Calculated properties

When Cu2CdGeS3Se [Cm] is calculated with PET-OMat-S (machine-learned potential), the volume is 21.1 Å³/atom.
We ran SevenNet-l3i5 (machine-learned potential) on KRbLi2ZrTe4 [P2] and found that its volume is 35.7 Å³/atom.
When GaAl3AsSb3 [Amm2] (P = 2 GPa) is calculated with PBEsol+D3(BJ), the volume is 25.9 Å³/atom.
We ran HISS on Ru3Cu2Al5 [P4/mmm] and found that its volume is 13.1 Å³/atom.
We ran r2SCAN+SOC on Zr2RuSi2 [Immm] (under uniaxial strain of -1% in the [001] direction) and found that its volume is 16.6 Å³/atom.
We ran PBEsol+D3 on NaMgHgSb [F-43m] and found that its volume is 22.8 Å³/atom.
We ran LDA on CaMgS2O8 [P-3m1] and found that its volume is 11.8 Å³/atom.
When Hg2OTe [Cm] is calculated with MACE-MPA-0 (machine-learned potential), the volume is 25.8 Å³/atom.
When NbWSe4 [Cm] is calculated with rVV10, the volume is 22.1 Å³/atom.
When PdBr4 [I41md] is calculated with MS-B86bl (remark: doubtful: it relaxed to a cell whose proportions differ from the given one's by over 8%), the volume is 30.1 Å³/atom.
We ran r2SCAN+SOC on MgAgF4 [I4/mcm] and found that its volume is 11.6 Å³/atom.
We ran PBEsol on ZnAlAsSe [R3m] (biaxial ε∥ = -1%, (0001) plane) and found that its volume is 22.3 Å³/atom.
When RuNiCu [P4mm] is calculated with HISS (remark: doubtful), the volume is 13.0 Å³/atom.
We ran SOGGA11 on WCoGe [P63mc] and found that its volume is 14.4 Å³/atom.
We ran HSE06 on AcScTeO6 [P312] (under uniaxial strain of -2% in the [0001] direction) and found that its volume is 14.5 Å³/atom.
We ran LDA on Ti3W5 [Im-3m] and found that its volume is 15.1 Å³/atom.
When Sr2SiO4 [I4/mmm] is calculated with MACE-MPA-0 (machine-learned potential), the volume is 12.4 Å³/atom.
We ran vdW-DF-cx on MgSnSe2 [P-3m1] and found that its volume is 24.7 Å³/atom.
We ran HSE06 on FeCo2Ga [Fm-3m] (biaxial ε∥ = +0.8%, (001) plane) and found that its volume is 12.2 Å³/atom. When unstrained FeCo2Ga (Fm-3m) is measured, the volume is 11.80 Å³/atom (diffraction).
When CuNi5B6 [Cm] is calculated with HSE06, the volume is 8.8 Å³/atom.
We ran LDA on K2Sb2SSe3 [P1] and found that its volume is 29.5 Å³/atom.
We ran PBEsol on GaAl2BAs4 [P3m1] and found that its volume is 20.4 Å³/atom.
When Hf3Ti3Mo2WCu3 [Imm2] is calculated with r²SCAN, the volume is 16.2 Å³/atom.
When Ga3P2Sb [I-4m2] is calculated with r²SCAN, the volume is 22.9 Å³/atom.
We ran PBEsol on SrMg2As2 [P-3m1] (under uniaxial strain of +1.5% in the [0001] direction) and found that its volume is 24.8 Å³/atom.
When CdGePBi [I212121] is calculated with PET-OMat-S+D3(BJ) (machine-learned potential), the volume is 27.7 Å³/atom.
We ran r²SCAN on Cs2NaInBr5Cl [I4mm] and found that its volume is 34.0 Å³/atom.
When Ba2MgPd [R3m] is calculated with r²SCAN, the volume is 41.2 Å³/atom.
We ran vdW-DF3-opt1 on N (elemental nitrogen) [C2221] (P = 3 GPa) and found that its volume is 14.6 Å³/atom.
We ran PET-OMAD-S (machine-learned potential) on Sc4Ga7Si [Cm] and found that its volume is 17.6 Å³/atom.
When CO2 [P42/mnm] (at 4 GPa) is calculated with LDA, the volume is 10.5 Å³/atom. Experiment gives CO2 (Pa-3) at ambient pressure a volume of 14.82 Å³/atom (150 K, diffraction).
We ran OFR2 on Ta2MoPd [Fm-3m] and found that its volume is 16.4 Å³/atom.